Simulation summary

Formula	Symmetry	Case	Theory	Remark	Result	experiment
Co$_{2}$RhNi$_{3}$Zn$_{6}$	Immm, no. 71	-	r²SCAN	-	calculated density 9.258 g/cm^3; mean nearest-neighbour distance 2.454 Å; unit cell dimension a 4.053 Å; length of lattice vector b 5.743 Å; lattice parameter c 12.16 Å; mean Rh–neighbor distance (8 nearest neighbors) 2.526 Å	-
Ca$_{3}$Cu$_{2}$Zn$_{2}$P$_{4}$	P$\bar{3}$m1, no. 164	-1.5% uniaxial deformation along [0001]	r²SCAN	without LO-TO splitting	highest optical phonon frequency at Γ 327 cm-1	-
BeZnS$_{2}$	P$\bar{4}$m2, no. 115	-	optB88-vdW	-	minimum optical phonon frequency ω$_{min}$ at the Γ point (imaginary modes negative) 143.5 cm-1	-
CdPbS$_{2}$	P4/mmm, no. 123	-	HSEsol	-	V/N 23 Å^3/atom	-
InAl$_{5}$N$_{4}$As$_{2}$	R3, no. 146	(0001) in-plane biaxial strain of +0.8%	r²SCAN	-	minimum optical phonon frequency ω$_{min}$ at the Γ point (imaginary modes negative) 98.83 cm-1; average ε$_{∞}$ 6.346; directionally averaged long-wavelength refractive index 2.519	-
Ba$_{4}$CuPdO$_{6}$	C2/m, no. 12	-	r2SCAN+rVV10	-	V/N 17 Å^3/atom	-
SrCaNCl	R3m, no. 160	-	PET-MAD-S 1.6 (machine-learned potential)	-	bulk modulus 55 GPa	-
Pt3SeS3Te2	P3m1	+2.4% biaxial strain in the (0001) plane	r2SCAN+D3(BJ)	-	minimum optical phonon frequency ω$_{min}$ at the Γ point (imaginary modes negative) 33.69 cm-1	-
Al$_{2}$Ge$_{2}$O$_{7}$	C2/m, no. 12	-	PBEsol	without LO-TO splitting	highest optical phonon frequency at Γ 1099 cm-1	-
AuScTe2	I-42d	-	SOGGA	-	electron effective mass 0.65 m0	-
2H-YCuO$_{2}$	-	(10$\bar{1}$0) in-plane biaxial strain of -0.8%	r²SCAN	without LO-TO splitting	highest optical phonon frequency at Γ 753 cm-1	-
Mg$_{2}$Cd$_{5}$S$_{7}$	R3m, no. 160	-	HSE06	-	V/N 25 Å^3/atom	-
Ag8Al	I4/mmm	-	GFN1-xTB (tight binding)	-	Voigt–Reuss–Hill shear modulus 18.95 GPa; VRH-averaged elastic modulus E 53.52 GPa; elastic stiffness coefficient c$_{11}$ 128.5 GPa; elastic stiffness coefficient c$_{12}$ 80.97 GPa; elastic stiffness coefficient c$_{13}$ 93.77 GPa; elastic stiffness coefficient c$_{33}$ 117.1 GPa	-
beta1-V$_{2}$H	-	-	r²SCAN	-	ΔE$_{f}$ -0.2 eV atom⁻¹	-
In2SnTeO8	Cmmm	at 2 GPa	PBEsol	without LO-TO splitting	highest optical phonon frequency at Γ 742 cm-1	-
ZrMoN	P4/nmm, no. 129	+0.5% uniaxial deformation along [110]	PBEsol	-	N(E) within ~0.2 eV of E$_{F}$ 0.426 states/eV per atom; directionally averaged bare plasma frequency 5.184 eV; direction-averaged resistivity scaling figure of merit (ρ$_{0λ}$) 11.48 10⁻¹⁶ Ω m²; E(ε) − E(0) 0.479 meV/atom; stress along the uniaxial loading direction (positive for tension) 2.271 GPa	-
BiSbP$_{2}$S$_{2}$	P1, no. 1	-	RS-DDH	-	calculated energy band gap 1.1 eV	-
YNiAs	P$\bar{6}$m2, no. 187	-	r²SCAN	-	V/N 18 Å^3/atom	-
WSnS$_{2}$Se$_{2}$	P$\bar{6}$m2, no. 187	-	LDA	-	ΔE$_{f}$ -0.4 eV atom⁻¹	-
SnGe$_{8}$Si$_{3}$	P3m1, no. 156	-	r²SCAN	-	V/N 23 Å^3/atom	-
scheelite SrWO$_{4}$	I4$_{1}$/a, no. 88	-	MACE-MPA-0+D3(BJ) (machine-learned potential)	-	V/N 15 Å^3/atom	-
4H-SnS$_{2}$	-	-	DD-r2SCANH	-	calculated energy band gap 2.4 eV	band gap = 2.22 eV (4-layer polytype, optical absorption)
AgScMnCl$_{6}$	P312, no. 149	at the lattice parameters of KScMnCl$_{6}$	PBEsol	-	minimum optical phonon frequency ω$_{min}$ at the Γ point (imaginary modes negative) -62.59 cm-1	-
Pt$_{7}$Cu	Fm$\bar{3}$m, no. 225	-	OFR2	-	ΔE$_{f}$ -0.1 eV atom⁻¹	-
Rb$_{4}$NbO$_{4}$	C2/m, no. 12	-	HSE06	-	V/N 24 Å^3/atom	-
YSc$_{5}$WO$_{12}$	P1, no. 1	(001) in-plane biaxial strain of -1%	DD-r2SCANH	-	calculated minimum direct band gap 5.471 eV	-
Zn$_{4}$SSe$_{3}$	Cm, no. 8	(001) in-plane biaxial strain of -0.5%	r²SCAN	-	distance from sulfur to the furthest atom in its first coordination sphere 2.366 Å; strain perpendicular to the (001) plane 0.488 %	-
SrZnOTe	P6$_{3}$mc, no. 186	(10$\bar{1}$0) in-plane biaxial strain of +1.5%	MACE-MPA-0 (machine-learned potential)	-	E(ε) − E(0) 2.429 meV/atom; ⟨σ$_{∥}$⟩ (tension positive) 1.049 GPa	-
K$_{2}$TeBr$_{4}$I$_{2}$	I4/m, no. 87	+3% (001) biaxial strain, out-of-plane dimension fixed	r²SCAN	-	E(ε) − E(0) 3.924 meV/atom; ⟨σ$_{∥}$⟩ (tension positive) 0.499 GPa	-
WRuPtNi	I$\bar{4}$m2, no. 119	-	r2SCAN+rVV10	-	N(E) within ~0.2 eV of E$_{F}$ 0.844 states/eV per atom; mean Fermi velocity ⟨v$_{F}$⟩ 3.324 10⁵ m/s	-
InMoO$_{4}$F	C2/m, no. 12	+3% uniaxial deformation along [001]	DD-r2SCANH	-	calculated energy band gap 7.4 eV	-
Ta$_{3}$Nb$_{2}$	R$\bar{3}$m, no. 166	at the lattice parameters of Ta$_{3}$Mo$_{2}$	PBEsol	-	N(E) within ~0.2 eV of E$_{F}$ 1.243 states/eV per atom	-